NiAs-type MnSe (P6$_3$/mmc, #194), +2% equibiaxial strain in (0001) by r²SCAN => volume 20 Å³/atom; vs experiment: unstrained MnSe (P63mc): volume 24.70 Å³/atom (diffraction)
orthorhombic SnCdO$_3$ by HSE06@PBE => calculated smallest direct gap 2.486 eV; vs experiment: optical gap 3.0 eV (at an unstated temperature)
ZrHfO$_4$ (Pc, #7), at 16 gigapascals by GGA-PBEsol => calculated smallest direct gap 4.450 eV
rock-salt BaTe (Fm$\bar{3}$m, #225), [001] axis strained uniaxially by +3.6% by GGA-PBEsol => energy relative to the unstrained cell 10.80 meV/atom, uniaxial stress, positive in tension 2.180 GPa
Au$_2$Sr$_3$ (R$\bar{3}$, #148), sheared by +1.12% between the [0001] and [11$\bar{2}$0] axes by PET-OMat-S (machine-learned potential) => energy relative to the unstrained cell 0.146 meV/atom, shear stress 0.124 GPa
Ba2SrSn3O9 (Cmmm) by HSEsol => calculated smallest direct gap 2.384 eV
8H-ZnS by HSE06@PBE => calculated band gap 3.3 eV; vs experiment: band gap 3.83 eV (8H)
Mg$_5$S$_4$Se (Cm, #8) by GGA-PBEsol (remark: doubtful) => hole mass (harmonic mean over directions) 0.944 m_e
Ti$_2$PBr (P$\bar{6}$m2, #187), +2% equibiaxial strain in (0001) by AM05 => density of states within about 0.2 eV of the Fermi level 0.801 states/eV per atom, mean Fermi velocity 1.968 10⁵ m/s
rhombohedral TiBaO$_3$ (R3m, #160), [0001] axis strained uniaxially by -1% by PBEsol+U => calculated band gap 2.7 eV; vs experiment: unstrained TiBaO3 (tetragonal, P4mm): band gap 3.2 eV
LaScTa2O8 (P2), on the lattice of YScTa2O8 by GGA-PBEsol (remark: doubtful) => hole mass (harmonic mean over directions) 1.809 m_e
CoFeB (Pbcm, #57) by GGA-PBE => density of states within about 0.4 eV of the Fermi level 0.848 states/eV per atom, spin polarisation near the Fermi level -36.89 %, largest spin moment on one atom 2.042 μB
Cu4In3AlO8 (P2/m), +1% uniaxial strain along [001], other dimensions held by GGA-PBEsol (remark: doubtful) => hole mass (harmonic mean over directions) 3.085 m_e
TiHfGe$_2$ (Cmmm, #65), at the lattice parameters of HfTiSi$_2$ by GGA-PBE => density of states within about 0.2 eV of the Fermi level 0.465 states/eV per atom
NiIrTi$_2$Si$_2$ (P2$_1$/m, #11) by GGA-PBE => mean distance from the Ir site to its 4 nearest neighbours 2.432 Å
Cs2MoHgF6 (Fm-3m) by HSE => largest spin moment on one atom 1.136 μB
Pt$_2$MoAl (Pmm2, #25) by r²SCAN => density of states within about 0.2 eV of the Fermi level 0.541 states/eV per atom, mean Fermi velocity 3.677 10⁵ m/s
La3Ti2N3O4 (I-4m2), +2% uniaxial strain along [110] by GGA-PBE => mean transverse strain -0.537 %
Zn$_5$Mg$_3$O$_8$ (Imm2, #44), +1.5% equibiaxial strain in (010) by rigid-ion Morse (force field) => volume 12 Å³/atom
CuLi$_3$B$_4$C$_4$ (P2/m, #10), [001] axis strained uniaxially by +3% by PBEsol0 => calculated band gap 1.5 eV
Sc$_2$GaIn$_2$Sb$_5$ (Imm2, #44) by GGA-PBE => hole mass (harmonic mean over directions) 0.433 m_e
Ge$_3$Si$_2$ (R$\bar{3}$m, #166), +1.2% equibiaxial strain in (0001) by GGA-PBEsol => lattice constant a 3.984 Å, lattice constant c 47.98 Å, density 4.140 g/cm³, mean distance to the nearest neighbour 2.412 Å, shortest distance from Si to its first shell of neighbours 2.397 Å, longest distance from Si to its first shell of neighbours 2.427 Å
anatase-type SnO2 (I41/amd) by PBE+D3 (remark: doubtful) => hole mass (harmonic mean over directions) 3.202 m_e
Pb$_2$SeTe (P$\bar{4}$m2, #115) by MACE-MPA-0 (machine-learned potential) => volume 44 Å³/atom
4H-Ag (P63/mmc), +1.5% uniaxial strain along [1-100] by GGA-PBEsol => mean transverse strain -0.504 %
ZrHfSi2 (P21/m) by WC => volume 17 Å³/atom
rock-salt AgCl, +1.5% equibiaxial strain in (110) by GW (G0W0@PBE) => calculated band gap 2.0 eV; vs experiment: unstrained AgCl (Fm-3m): band gap 3.27 eV (indirect)
BiTaK$_2$O$_6$ (Fm$\bar{3}$m, #225) by r²SCAN => density 6.941 g/cm³, mean distance to the nearest neighbour 2.171 Å, lattice constant a 8.142 Å, mean distance from the Bi site to its 6 nearest neighbours 2.091 Å
TiSrO$_3$ (Amm2, #38) by LDA (remark: doubtful) => formation energy -3.6 eV/atom; vs experiment: TiSrO3 (Pm-3m): formation enthalpy -1672.4 kJ/mol (298 K)
wurtzite ZnSe (P6$_3$mc, #186) by GGA-PBEsol => shear modulus (Hill average) 28.10 GPa, Young's modulus (Hill average) 73.76 GPa, elastic constant C11 105.7 GPa, elastic constant C12 50.55 GPa, elastic constant C13 38.21 GPa; vs experiment: ZnSe (F-43m): shear modulus 29.1 GPa, Young's modulus 75.4 GPa (polycrystal, ultrasonic pulse-echo overlap)
RuCaO$_3$ (I4/mcm, #140), at the lattice parameters of SrRuO$_3$ by GGA-PBEsol => mean distance to the nearest neighbour 2.082 Å, mean distance from the Ca site to its 12 nearest neighbours 2.778 Å
LiMgP (Pnma, #62) by MACE-MPA-0 (machine-learned potential) => bulk modulus 57 GPa